Computed values

formula	space group	system	theory	remark	result	experiment
Co-Ni-Cu compound CoNi2Cu2	R3m	-	PET-OMat-S (machine-learned potential)	-	single-crystal elastic constant C44 62.34 GPa; VRH Poisson's ratio 0.312; polycrystalline longitudinal sound velocity 5.570 km/s; speed of sound (shear waves, polycrystal) 2.911 km/s; elastic Debye temperature θ_D 434.1 K	-
NbSiP	P4/nmm	in the NbSiAs lattice	PET-OMat-S (machine-learned potential)	-	single-crystal elastic constant C44 75.26 GPa; VRH Poisson's ratio 0.205; polycrystalline longitudinal sound velocity 6.966 km/s; speed of sound (shear waves, polycrystal) 4.242 km/s; elastic Debye temperature θ_D 548.7 K	-
InGaAs2	P-4m2	on the lattice of InGaSb2	r2SCAN meta-GGA	-	single-crystal elastic constant C44 26.81 GPa; VRH Poisson's ratio 0.005; polycrystalline longitudinal sound velocity 3.379 km/s; speed of sound (shear waves, polycrystal) 2.383 km/s; elastic Debye temperature θ_D 242.4 K	-
Sn	Fm-3m	-	PW91	-	single-crystal elastic constant C44 14.71 GPa	-
K3Mo2O7I	P63/mmc	-	PET-OMat-S (machine-learned potential)	-	single-crystal elastic constant C44 3.81 GPa; VRH Poisson's ratio 0.352; polycrystalline longitudinal sound velocity 3.078 km/s; speed of sound (shear waves, polycrystal) 1.472 km/s; elastic Debye temperature θ_D 179.1 K	-
Co-Pt-Pd-Ni compound CoPtPdNi	P4mm	-	PET-OMat-S (machine-learned potential)	-	single-crystal elastic constant C44 106.4 GPa; VRH Poisson's ratio 0.289; polycrystalline longitudinal sound velocity 4.641 km/s; speed of sound (shear waves, polycrystal) 2.527 km/s; elastic Debye temperature θ_D 354.2 K	-
NiCoC2O6	R-3	-	PET-OMat-S (machine-learned potential)	-	single-crystal elastic constant C44 51.51 GPa	-
SnPbSi	P3m1	-	PET-MAD-S 1.6 (machine-learned potential)	doubtful: it relaxed to a cell whose proportions differ from the given one's by over 8%	single-crystal elastic constant C44 17.32 GPa; VRH Poisson's ratio 0.333; polycrystalline longitudinal sound velocity 3.313 km/s; speed of sound (shear waves, polycrystal) 1.659 km/s; elastic Debye temperature θ_D 175.1 K	-
cobalt platinum silicide Co3PtSi4	R3	-	PET-OMat-S (machine-learned potential)	-	single-crystal elastic constant C44 70.68 GPa	-
wurtzite indium monoantimonide	P6_3mc	-	MACE-MPA-0 (machine-learned potential)	-	single-crystal elastic constant C44 16.79 GPa; VRH Poisson's ratio 0.304; empirical Vickers hardness estimate 2.697 GPa; polycrystalline longitudinal sound velocity 3.413 km/s; speed of sound (shear waves, polycrystal) 1.812 km/s; elastic Debye temperature θ_D 182.4 K	InSb (F-43m): Poisson's ratio = 0.298 (isotropic average of measured elastic constants), microindentation hardness = 225 kgf/mm², or 2.21 GPa, longitudinal speed of sound = 3.59 km/s (293 K), transverse speed of sound = 1.91 km/s (293 K), Debye temperature = 203 K (referred to 0 K)
titanium molybdenum nitride TiMoN2	P-6m2	-	PET-OMat-S (machine-learned potential)	-	single-crystal elastic constant C44 141.8 GPa; VRH Poisson's ratio 0.271; polycrystalline longitudinal sound velocity 8.317 km/s; speed of sound (shear waves, polycrystal) 4.665 km/s; elastic Debye temperature θ_D 722.7 K	-
TiSiC2	P3m1	-	PET-OMAD-S (machine-learned potential)	-	single-crystal elastic constant C44 52.11 GPa	-
titanium tin sulfide TiSn3S8	R-3m	-	PET-OMat-S (machine-learned potential)	-	single-crystal elastic constant C44 24.40 GPa; VRH Poisson's ratio 0.224; polycrystalline longitudinal sound velocity 4.285 km/s; speed of sound (shear waves, polycrystal) 2.556 km/s; elastic Debye temperature θ_D 294.5 K	-
fluorite-type LuH2	Fm-3m	-	DFT (PBE)	-	single-crystal elastic constant C44 78.88 GPa; VRH Poisson's ratio 0.225; polycrystalline longitudinal sound velocity 4.322 km/s; speed of sound (shear waves, polycrystal) 2.575 km/s; elastic Debye temperature θ_D 387.6 K	Debye temperature = 361 K
omega-elemental tantalum	P6/mmm	-	DFT-LDA	-	single-crystal elastic constant C44 -6.25 GPa	-
ordered Sn0.5Ge0.5	P6_3mc	-	DFT-LDA	-	single-crystal elastic constant C44 26.71 GPa	-
RuNi3Cu2Al4	P3m1	-	PET-OMat-S (machine-learned potential)	-	single-crystal elastic constant C44 41.02 GPa	-
PbGeSi14	P-42m	-	PET-OMAD-S (machine-learned potential)	-	single-crystal elastic constant C44 52.31 GPa; VRH Poisson's ratio 0.275; polycrystalline longitudinal sound velocity 6.434 km/s; speed of sound (shear waves, polycrystal) 3.587 km/s; elastic Debye temperature θ_D 430.1 K	-
ordered Ba0.5Ca0.5SnO3	P4/mmm	-	rigid-ion Morse (force field)	-	single-crystal elastic constant C44 82.63 GPa; VRH Poisson's ratio 0.259; polycrystalline longitudinal sound velocity 6.615 km/s; speed of sound (shear waves, polycrystal) 3.773 km/s; elastic Debye temperature θ_D 524.5 K	-
WZ aluminium arsenide	-	-	MACE-MPA-0 (machine-learned potential)	-	single-crystal elastic constant C44 29.13 GPa; VRH Poisson's ratio 0.323; empirical Vickers hardness estimate 5.206 GPa; polycrystalline longitudinal sound velocity 6.046 km/s; speed of sound (shear waves, polycrystal) 3.095 km/s; elastic Debye temperature θ_D 360.3 K	AlAs (F-43m): Poisson's ratio = 0.27, Knoop hardness = 5 GPa, longitudinal speed of sound = 5.7 km/s (approximate, derived from GaAs/AlAs superlattice line frequencies with elastic model, along growth axis, Raman folded acoustic phonons), Debye temperature = 416 K (single crystal)
B2 NiAl	Pm-3m	on the lattice of IrAl	DFT (PBE)	-	single-crystal elastic constant C44 72.60 GPa; largest local magnetic moment (spin contribution) 0.000 Bohr magnetons; VRH Poisson's ratio 0.271; polycrystalline longitudinal sound velocity 5.387 km/s; speed of sound (shear waves, polycrystal) 3.021 km/s; elastic Debye temperature θ_D 418.1 K	unstrained NiAl (Pm-3m): Poisson's ratio = 0.313 (polycrystal, 295 K); unstrained NiAl (B2, Pm-3m): C44 = 112.1 GPa
In5GaP5Sb	P3m1	in the In5GaAs5Sb lattice	PET-MAD-S 1.6 (machine-learned potential)	-	single-crystal elastic constant C44 25.58 GPa; VRH Poisson's ratio 0.223; polycrystalline longitudinal sound velocity 4.242 km/s; speed of sound (shear waves, polycrystal) 2.532 km/s; elastic Debye temperature θ_D 273.1 K	-
magnesium antimonide Mg2Sb	I4/mmm	-	PET-OMAD-S (machine-learned potential)	-	single-crystal elastic constant C44 9.13 GPa; VRH Poisson's ratio 0.335; polycrystalline longitudinal sound velocity 4.092 km/s; speed of sound (shear waves, polycrystal) 2.037 km/s; elastic Debye temperature θ_D 238.9 K	-
magnesium cadmium zinc oxide Mg3CdZn2O6	P3m1	-	SevenNet-l3i5 (machine-learned potential)	-	single-crystal elastic constant C44 32.34 GPa	-
hexagonal close-packed palladium	-	-	SevenNet-l3i5 (machine-learned potential)	-	single-crystal elastic constant C44 39.32 GPa; VRH Poisson's ratio 0.364; polycrystalline longitudinal sound velocity 4.484 km/s; speed of sound (shear waves, polycrystal) 2.076 km/s; elastic Debye temperature θ_D 279.2 K	Pd (Fm-3m): Poisson's ratio = 0.393 (polycrystal, 291 K, cast), longitudinal speed of sound = 4.68 km/s (polycrystal), Debye temperature = 274 K (bulk value); Pd (fcc, Fm-3m): transverse speed of sound = 1900 m/s
ordered HgSe0.8Te0.2	I-4m2	-	PET-OMat-S+D3(BJ) (machine-learned potential)	-	single-crystal elastic constant C44 19.63 GPa; VRH Poisson's ratio 0.368; polycrystalline longitudinal sound velocity 2.848 km/s; speed of sound (shear waves, polycrystal) 1.303 km/s; elastic Debye temperature θ_D 139.8 K	-
Li-Au compound Li3Au	Fm-3m	-	DFT (PBEsol)	-	single-crystal elastic constant C44 28.86 GPa; VRH Poisson's ratio 0.367	-
Mn-Pt-Ni compound Mn2PtNi9	P4/mmm	-	MACE-MPA-0 (machine-learned potential)	-	single-crystal elastic constant C44 123.1 GPa; VRH Poisson's ratio 0.289; polycrystalline longitudinal sound velocity 5.708 km/s; speed of sound (shear waves, polycrystal) 3.110 km/s; elastic Debye temperature θ_D 454.9 K	-
tantalum vanadium carbide TaVC2	P4/mmm	in the TaNbC2 lattice	PET-OMat-S (machine-learned potential)	-	single-crystal elastic constant C44 137.9 GPa; VRH Poisson's ratio 0.215; polycrystalline longitudinal sound velocity 6.460 km/s; speed of sound (shear waves, polycrystal) 3.893 km/s; elastic Debye temperature θ_D 570.7 K	-
lithium tantalum osmium oxide Li2TaOsO6	R3	-	MACE-MPA-0 (machine-learned potential)	-	single-crystal elastic constant C44 89.55 GPa	-
rock-salt VC	Fm-3m	at 3 GPa	DFT (PBEsol)	-	single-crystal elastic constant C44 192.2 GPa; VRH Poisson's ratio 0.226; polycrystalline longitudinal sound velocity 10.33 km/s; speed of sound (shear waves, polycrystal) 6.148 km/s; elastic Debye temperature θ_D 984.6 K	VC (cubic, Fm-3m) at ambient pressure: Poisson's ratio = 0.22
Cd2AsI	R3m	-	DFT-LDA	doubtful	single-crystal elastic constant C44 3.15 GPa; VRH Poisson's ratio 0.389; polycrystalline longitudinal sound velocity 2.700 km/s; speed of sound (shear waves, polycrystal) 1.149 km/s; elastic Debye temperature θ_D 123.2 K	-